Within DFT (PBEsol), HfSrN2O8 in P-3, trigonal is found to have a lowest zone-center optical phonon frequency (negative if imaginary) of 54.58 cm-1, an onset energy of strong light absorption (abs. coeff. 10/μm) of 4.091 eV, a power reflection coefficient at 589 nm of 11.31 %, a 589 nm refractive index of 2.014, an extinction coefficient k at 589 nm of 0.000 and a 193 nm refractive index of 1.811.
Within DFT (PBEsol), the strontium hafnium iridium oxide Sr2HfIrO6 in C2/m, monoclinic is found to have a net magnetization of 0.08 μB per atom.
Within vdW-DF2, the chromium gallium fluoride CrGaF6 in R-3, rhombohedral is found to have a largest local spin magnetic moment μ_spin of 2.762 μ_B.
intermetallic Sr2Ni2Al in Immm, orthorhombic was studied in DFT-LDA, where its mean density of states in a window of roughly ±0.2 eV centred on EF equals 0.543 states/eV per atom.
Within HISS, Bi2InMgPd8Mn4 in C2/m, monoclinic is found to have a cell volume per atom of 17.1 Å³/atom.
Within MS-PBEl, LaRuIrAsP in C222 is found to have a cell volume per atom of 18.5 Å³/atom.
Within HSE06 hybrid DFT, the barium nickel palladium phosphide BaNiPdP4 in I-4m2, tetragonal (uniaxial [100] strain of -0.5%) is found to have a mean density of states in a window of roughly ±0.2 eV centred on EF of 0.245 states/eV per atom, an E_strain of -0.018 meV atom⁻¹ and a tension-positive uniaxial stress of -0.118 GPa.
Within r2SCAN meta-GGA, NaCu2VS4 in P-42m (+2.4% uniaxial strain along [110], other dimensions held) (remark: doubtful) is found to have a hole eff. mass (directional harmonic avg.) of 0.851 mₑ.
CrPt4CoP in P4/mmm was studied in r²SCAN+rVV10, where its mean density of states in a window of roughly ±0.2 eV centred on EF equals 0.613 states/eV per atom, its spin polarisation near the Fermi level equals 55.78 % and its largest local spin magnetic moment μ_spin equals 3.053 μ_B.
the platinum nickel boride Pt2Ni3B2 in C2/m, monoclinic (under 3 GPa) was studied in DFT (PBEsol), where its cell volume per atom equals 10.2 Å³/atom.
Within PBE0-1/3, Al2Zn2N2SO in Pm, monoclinic is found to have a calculated Eg of 3.46 eV.
Within rigid-ion Morse (force field), SnLi8GeO8 in Amm2, orthorhombic is found to have a cell volume per atom of 10.2 Å³/atom.
the barium lutetium ruthenium oxide Ba2LuRuO6 in P4/mmm, tetragonal was studied in vdW-DF2, where its net magnetization equals 0.25 μB per atom.
Within HSE06 hybrid DFT, the zinc tin selenide Zn2SnSe4 in I-4, tetragonal is found to have a calculated Eg of 1.77 eV.
C7BrF4N in Pna21, orthorhombic (under 1 GPa) was studied in rVV10, where its cell volume per atom equals 13.0 Å³/atom. When C7BrF4N (Pna21) at ambient pressure is measured, the volume is 14.34 Å³/atom (180 K, diffraction).
the titanium niobium germanide Ti3Nb3Ge4 in Amm2, orthorhombic (-2% biaxial strain parallel to (001)) was studied in SevenNet-l3i5 (machine-learned potential), where its E_strain equals 9.760 meV atom⁻¹ and its mean in-plane stress σ∥ (positive = tensile) equals -4.804 GPa.
Within GW (G0W0 from r²SCAN), ordered Sr0.5Ca0.5Te2 in P4/nbm, tetragonal is found to have an onset energy of strong light absorption (abs. coeff. 10/μm) of 2.694 eV, a power reflection coefficient at 589 nm of 27.34 %, a 589 nm refractive index of 3.192, an extinction coefficient k at 589 nm of 0.000, a 193 nm refractive index of 2.289 and an extinction coefficient k at 193 nm of 1.848.
MoSrPO2 in P4/mmm, tetragonal (under 12 GPa) was studied in MS-B86bl, where its cell volume per atom equals 14.8 Å³/atom.
Within MGGAC, mercurous iodide (HgI) in I4/mmm, tetragonal ((001) plane strained biaxially by -3%, remaining dimensions unchanged) is found to have a calculated Eg of 2.21 eV. Experimentally, HgI (I4/mmm) has a band gap of 2.37 eV (at 300 K, by optical absorption, on a single crystal).
intermetallic Co3PdNi2 in P3m1, trigonal was studied in DFT (PBEsol), where its mean density of states in a window of roughly ±0.2 eV centred on EF equals 1.077 states/eV per atom, its spin polarisation near the Fermi level equals -69.28 % and its largest local spin magnetic moment μ_spin equals 1.763 μ_B.
GaIn3Se3S in Cm, monoclinic was studied in r2SCAN meta-GGA, where its calculated minimum direct energy gap equals 1.088 eV.
Ga3Al3P4N2 in P3m1 was studied in r²SCAN+D4, where its E_f equals -0.56 eV per atom.
magnesium tin nitride (MgSnN2) in R-3m, rhombohedral was studied in DFT (PBEsol), where its cell volume per atom equals 11.2 Å³/atom.
Within DFT-LDA, rutile titanium dioxide in P42/mnm, tetragonal is found to have a cell volume per atom of 10.1 Å³/atom. Measurements on it find a volume of 10.39 Å³/atom (300 K, diffraction).